{"formula": "cubic Cd2Pt", "sg": "Fm-3m", "xc": "SCAN", "calculated band gap [eV]": 0.00}
{"formula": "tetragonal F3KRb2", "sg": "I4/mmm", "xc": "HSE06", "calculated band gap [eV]": 5.07}
{"formula": "trigonal PbS3Sr2", "sg": "P-3m1", "xc": "PET-OMat-S (machine-learned potential)", "remark": "without LO-TO splitting", "highest zone-center phonon [cm-1]": 247}
{"formula": "orthorhombic cadmium orthostannate", "sg": "Pbam", "xc": "HSE06", "lattice constant a [Å]": 5.568, "lattice constant b [Å]": 9.970, "lattice constant c [Å]": 3.194, "density [g/cm³]": 7.633, "mean distance to the nearest neighbour [Å]": 2.123, "shortest distance from Cd to its first shell of neighbours [Å]": 2.259, "expt.": "a = 5.546, b = 9.888, c = 3.193 Å (diffraction, on the paper's own axes)"}
{"formula": "monoclinic ordered Cs0.2K0.4Rb0.4F", "sg": "C2/m", "xc": "r²SCAN", "calculated band gap [eV]": 6.42}
{"formula": "monoclinic In2N6Sc3Y", "sg": "P2/m", "xc": "r²SCAN", "density [g/cm³]": 5.971, "mean distance to the nearest neighbour [Å]": 2.292, "lattice constant a [Å]": 5.697, "lattice constant b [Å]": 3.281, "lattice constant c [Å]": 7.998, "β of the conventional cell [°]": 90.68}
{"formula": "trigonal Mo3Nb4W2", "sg": "P-3m1", "xc": "PBEsol", "resistivity at 300 K [μΩ cm]": 4.5}
{"formula": "ScZrRuCu", "sg": "F-43m", "case": "on the lattice of ScZrRuIr", "xc": "r²SCAN", "remark": "doubtful", "mean Fermi velocity [10⁵ m/s]": 4.609}